Calculated properties

[PBEsol] tetragonal TaGa3 [I4/mmm], +1.2% biaxial strain parallel to (001): volume = 15.7 Å³/atom; vs observed: unstrained TaGa3 (I4/mmm): volume = 16.05 Å³/atom (diffraction)
[r²SCAN] trigonal CaCd2As2 [P-3m1]: volume = 24.2 Å³/atom; vs observed: volume = 23.99 Å³/atom (diffraction)
[PBEsol] tetragonal LiTiO2 [I41/amd]: volume = 8.5 Å³/atom
[PBE] WTaAl2 [P4/mmm]: volume = 16.1 Å³/atom
[PBEsol] white tin (Sn), -1.6% biaxial strain parallel to (001): volume = 26.2 Å³/atom; vs observed: unstrained Sn (I41/amd): volume = 27.05 Å³/atom (diffraction)
[PBEsol] VWSi [F-43m]: volume = 16.7 Å³/atom
[PBEsol] purple plague (AuAl2): volume = 18.0 Å³/atom; vs observed: volume = 18.00 Å³/atom (diffraction)
[BLYP] rocksalt CdTe [Fm-3m]: volume = 30.3 Å³/atom; vs observed: CdTe (F-43m): volume = 34.01 Å³/atom (diffraction)
[PET-OMAD-S+D3(BJ) (machine-learned potential)] Nowotny–Juza LiZnN: volume = 9.2 Å³/atom; vs observed: volume = 9.67 Å³/atom (diffraction)
[LDA] ZrCu [P4/nmm]: volume = 16.4 Å³/atom
[PBEsol] tetragonal YC2 [I4/mmm]: volume = 13.5 Å³/atom; vs observed: volume = 13.95 Å³/atom (diffraction)
[PBEsol] carobbiite (KF): volume = 18.5 Å³/atom; vs observed: volume = 19.11 Å³/atom (diffraction)
[SevenNet-0 (machine-learned potential)] fluorite-type LaH2, +2% biaxial strain parallel to (001): volume = 15.2 Å³/atom; vs observed: unstrained LaH2 (Fm-3m): volume = 15.09 Å³/atom (diffraction)
[PBEsol] fluorite-type BaF2: volume = 19.5 Å³/atom; vs observed: volume = 19.86 Å³/atom (diffraction)
[PBEsol] delafossite CuAlO2 [R-3m], +1.5% uniaxial strain along [11-20]: volume = 10.0 Å³/atom; vs observed: unstrained CuAlO2 (R-3m): volume = 10.04 Å³/atom (diffraction)
[PBE] BeMgZnTe3 [P3m1]: volume = 28.7 Å³/atom
[PBEsol] rhombohedral Li5Zn2 [R-3m]: volume = 15.5 Å³/atom
[PBEsol] rocksalt ScSb [Fm-3m], -0.5% biaxial strain parallel to (110): volume = 24.3 Å³/atom; vs observed: unstrained ScSb (Fm-3m): volume = 25.05 Å³/atom (diffraction)
[PET-OMat-S (machine-learned potential)] macedonite (PbTiO3), at 15 GPa: volume = 11.7 Å³/atom; vs observed: PbTiO3 (P4mm) at ambient pressure: volume = 12.66 Å³/atom (90 K, diffraction)
[AM05] tetragonal Zr2Ag [I4/mmm], -0.75% biaxial strain parallel to (001): volume = 20.5 Å³/atom; vs observed: unstrained Zr2Ag (I4/mmm): volume = 21.08 Å³/atom (diffraction)
[PBEsol] tetragonal HfSnO4 [I41md]: volume = 12.3 Å³/atom
[PBEsol] monoclinic GaAl2PSb2 [Cm]: volume = 25.8 Å³/atom
[r²SCAN] B2 ScRu [Pm-3m]: volume = 16.4 Å³/atom; vs observed: volume = 16.43 Å³/atom (diffraction)
[PBE+D3(BJ)] wurtzite AlN, -0.5% biaxial strain parallel to (10-10): volume = 10.3 Å³/atom; vs observed: unstrained AlN (P63mc): volume = 10.43 Å³/atom (diffraction)